Nb3Se5Cl7 (P21/m): theory against experiment

Volume: calculated: revPBE+D3 23.51 Å³/atom; r2SCAN+D3 24.98 Å³/atom; rVV10 25.21 Å³/atom; BEEF-vdW 28.58 Å³/atom; PBE+D3 24.45 Å³/atom; PBEsol 25.88 Å³/atom; r2SCAN+rVV10 24.9 Å³/atom; vdW-DF3-opt2 24.39 Å³/atom; LDA 23.17 Å³/atom; MS2 27.89 Å³/atom; optB86b-vdW 24.69 Å³/atom; vdW-DF-cx 24.57 Å³/atom; rev-vdW-DF2 24.78 Å³/atom; r²SCAN 26.96 Å³/atom | lab: 24.81 Å³/atom (diffraction)
Band gap: calculated: r²SCAN 1.34 eV; vdW-DF2 0.99 eV; r2SCAN with its own U and V, on the r2SCAN+rVV10 structure 2.12 eV; r2SCAN+D4 1.29 eV; CAM-B3LYP, on the r2SCAN+rVV10 structure 4.95 eV; mBJ, on the r2SCAN+rVV10 structure 1.48 eV; G₀W₀@r2SCAN, plus r2SCAN's shift by spin-orbit coupling, on the r2SCAN+rVV10 structure 2.24 eV; r2SCAN0 3.19 eV; HSE06 2.00 eV; LAK, on the r2SCAN+rVV10 structure 1.42 eV; GLLB-SC, on the r2SCAN+rVV10 structure 1.81 eV; vdW-DF3-opt2 0.83 eV; LDA 0.73 eV; mTASK, on the r2SCAN+rVV10 structure 1.72 eV | lab: 1.49 eV (monoclinic, 300 K)